We ran r2SCAN+U on Ge2V2O7 (C2/c) and found that its ΔH$_f$ is -2.13 eV/atom.

We ran r2SCAN, for the best-conducting or the mean polarisation on monoclinic Sc$_4$SbSeI$_4$ (P2/m) (remark: above a zero of ε1 at 1.24 eV that is too damped to count) and found that its lowest plasmon energy for the most conductive or the average polarisation is 16.89 eV.

When rhombohedral NaAg$_3$NiPdO$_6$ (R3c) (temperature: 600, bands: hse06, carriers: electrons, doping: 19) is calculated with strained cells' levels (r2SCAN, without spin-orbit coupling), the electron deformation potential is 3.1 eV.

We ran anisotropic Eliashberg theory in r2SCAN on CoAl4Si (I4/mcm) (spin-orbit: if heavy) and found that its T$_c$ (anisotropic Eliashberg, r2SCAN, any SOC correction included) is 2.2 K.

When cubic Li$_2$MgAg (Fm$\bar{3}$m) is calculated with r2SCAN, the net spin moment is 0.00 Bohr magnetons per atom.

When monoclinic SbTe$_2$ (P2$_1$/c) (temperature: 300) is calculated with r2SCAN+rVV10, the phonon thermal conductivity κ$_{ph}$ in the direction where it is highest, from the Boltzmann equation with r2SCAN at room temperature is 2.04 W/mK, the isotopically pure average lattice thermal conductivity at room temperature (r2SCAN, BTE) is 1.01 W/mK, the four-phonon (4ph) share of scattering among the phonons responsible for heat transport at room temperature from the Peierls–Boltzmann equation in r2SCAN is 10.1 %, the phonon mean-free-path at a normalised accumulated thermal conductivity of 0.5 at room temperature (Peierls–Boltzmann equation, r²SCAN) is 13.0 nm, the r2SCAN-BTE κ$_l$ ∥ a at room temperature is 0.69 W/mK and the phonon thermal conductivity along b at room temperature from r²SCAN Boltzmann transport calculations is 2.04 W/mK.

When monoclinic CdZn$_2$Te$_3$ (Cc) is calculated with r2SCAN, the net spin moment is 0.00 Bohr magnetons per atom.

We ran r2SCAN on monoclinic ScGa$_2$O$_4$ (C2/m) (temperature: 300) and found that its c-axis phonon thermal conductivity κ$_{ph}$ at room temperature (Boltzmann transport equation, r²SCAN meta-GGA) is 13.77 W/mK.

When hexagonal Sc$_2$Tc$_3$Al (P6$_3$/mmc) is calculated with r2SCAN, the mean atomic volume is 16.8 A^3/atom.

When orthorhombic BaFeN$_3$ (Amm2) is calculated with HSE06, the calculated VBM–CBM gap is 0.50 eV.

We ran r2SCAN+rVV10 on monoclinic BaSrMg$_2$Zn$_2$P$_4$ (P2$_1$/m) and found that its bulk modulus is 62 GPa.

When beta-NaVO3 (Pnma) is calculated with r2SCAN, the optical dielectric constant calculated with r2SCAN is 3.33.

When rhombohedral NiFeO$_3$ (R$\bar{3}$) is calculated with r2SCAN, the bulk modulus is 208 GPa.

When orthorhombic Bi$_2$Fe$_4$O$_9$ (Pbam) is calculated with r2SCAN+U, the maximum magnetic moment on an individual atom is 3.95 μB, the magnetic polarization J is 0.00 T and the ferromagnetic stabilization energy relative to the lowest competing magnetic order is -190.9 meV per magnetic atom. When Bi2Fe4O9 (Pbam) is measured, the ordered moment is 3.73 μB (single crystal, for Fe, 15 K, single-crystal neutron diffraction).

When Ga2Te3 (I-42d) is calculated with r2SCAN+rVV10, the calculated density is 5.62 g/cm^3, the energy above the lowest-energy combination of other phases is 14 meV/atom and the atomization energy per atom is 3.08 eV/atom. In experiments on Ga2Te3 (F-43m), the cohesive energy is 3.04 eV per atom (heats of formation). In experiments on Ga2Te3 (sphalerite, F-43m), the density is 5.75 g/cm³.

We ran r2SCAN on MgZnS2 (I-42d) and found that its optical dielectric constant calculated with r2SCAN is 4.50.